SnPtS4 (space group P-3m1), +1.5% biaxial strain in the (0001) plane; GW (G0W0 from PBE); theoretical band-gap energy 0.96 eV
orthorhombic Ag2 Ge1 Mg1 S4 (space group Fmm2); DFT (PBEsol); theoretical band-gap energy 0.79 eV
monoclinic B2 N3 Sb1 (space group C2/m); DFT (r2SCAN); theoretical band-gap energy 0.60 eV
tetragonal Cd1 Ge4 Se2 Te3 (space group I4mm); DFT-LDA; theoretical band-gap energy 0.00 eV
orthorhombic ordered Hf0.5Ti0.5SiO4 (space group Pmmm), -4.5% (010) biaxial strain; r2SCANh; theoretical band-gap energy 2.66 eV
orthorhombic O4 Si1 Ti1 (space group Cmmm), uniaxial strain ∥ [001]: +4.5%, transverse dimensions constant; GW (G0W0 from PBE); theoretical band-gap energy 2.76 eV
CPH6F, ultrathin sheet; TPSS; theoretical band-gap energy 4.20 eV
defect chalcopyrite ZnGa2Se4 (space group I-4), +1% biaxial strain in the (001) plane; HSE06@PBE; theoretical band-gap energy 2.41 eV; vs experiment: unstrained ZnGa2Se4 (I-4): band gap 2.47 eV (powder, 295 K, diffuse reflectance)
monoclinic Pt1 S1 Se1 (space group P2_1/m); DFT-LDA; theoretical band-gap energy 0.00 eV
3C-SiC (space group F-43m), (111) biaxial strain, ε_∥ = +1%, ε_⊥ = 0; GW (G0W0 from PBE); theoretical band-gap energy 2.08 eV; vs experiment: unstrained SiC (β, sphalerite, F-43m): band gap 2.3 eV (298 K)
cubic ReO3 (space group Pm-3m), +1% biaxial strain in the (110) plane; TPSS; theoretical band-gap energy 0.00 eV; vs experiment: unstrained ReO3 (Pm-3m): band gap 0 eV (a metal, no gap)
tetragonal Al1 Ga2 P3 (space group I-4m2), +1% (001) biaxial strain; mBJ; theoretical band-gap energy 2.30 eV
orthorhombic Ge1 Si5 (space group Imm2), uniaxial [001] strain of +1%; GW (G0W0 from PBE); theoretical band-gap energy 0.98 eV
orthorhombic ordered Hf0.5Ti0.5TaSi2 (space group Pmmm), at p = 5 GPa; DFT (PBE); theoretical band-gap energy 0.00 eV
trigonal C1 Nb2 (space group P-3m1), +1% (0001) biaxial strain; DFT (PBE); theoretical band-gap energy 0.00 eV; vs experiment: unstrained NbC0.5 (alloy, orthorhombic): band gap 0 eV (a metal, no gap)
monoclinic Ag5 F13 Ti2 (space group C2/m), (001) biaxial strain, ε_∥ = +1.5%, ε_⊥ = 0; DFT (PBE); theoretical band-gap energy 2.09 eV
CsCl-type CsI (space group Pm-3m); DFT-LDA; theoretical band-gap energy 3.90 eV; vs experiment: band gap 6.4 eV
trigonal As1 Ga3 Sb2 (space group P3m1), -1.5% (0001) biaxial strain; DFT (PBE); theoretical band-gap energy 0.00 eV
tetragonal K1 Mg1 Sb1 (space group P4/nmm), -1.5% (001) biaxial strain; HSE06@PBE; theoretical band-gap energy 2.04 eV
tetragonal Ba1 I4 Li2 (space group P-42m); hybrid DFT (HSE06); theoretical band-gap energy 4.68 eV
GeSiO4 (space group C2/m), at 3 GPa; HSE06@PBE; theoretical band-gap energy 5.11 eV
monoclinic ordered PdTe0.5Se0.5S (space group Pc), uniaxial [001] strain of +3.6%; hybrid DFT (HSE06); theoretical band-gap energy 1.39 eV
monoclinic ordered In0.75Al0.25N (space group Pm), uniaxial [010] strain of -1.5%; HSE06@PBE; theoretical band-gap energy 1.19 eV
trigonal ordered In0.5Ga0.5S0.125Se0.875 (space group P3m1), at p = 8 GPa; HSE06@PBE; theoretical band-gap energy 1.18 eV
S3 Sb2, ultrathin sheet; HSE06@PBE; theoretical band-gap energy 1.75 eV
rhombohedral Ga2 Ir1 Pt1 Sc4 (space group R-3m), -1.6% (0001) biaxial strain; AM05; theoretical band-gap energy 0.00 eV
InGaN2 (space group P3m1); hybrid DFT (HSE06); theoretical band-gap energy 1.27 eV; vs experiment: In0.5Ga0.5N (alloy, wurtzite, P63mc): band gap 1.75 eV (film, 295 K, optical absorption)
cubic Cd1 P4 Pb3 Ta1 (space group P-43m), at p = 8 GPa; WC; theoretical band-gap energy 0.00 eV
orthorhombic Bi1 O6 Pb2 Sc1 (space group Amm2), at the lattice parameters of ScPb2TaO6; DFT-LDA; theoretical band-gap energy 0.00 eV
cubic Bi1 Fe1 V1 (space group F-43m); AM05; theoretical band-gap energy 0.33 eV
fcc La; r2SCAN+D3(BJ); theoretical band-gap energy 0.00 eV; vs experiment: band gap 0 eV (fcc, a metal, no gap)
B3 ZnO, (111) biaxial strain, ε_∥ = +2%, ε_⊥ = 0; RPBE; theoretical band-gap energy 0.57 eV; vs experiment: unstrained ZnO (zinc blende, F-43m): band gap 3.27 eV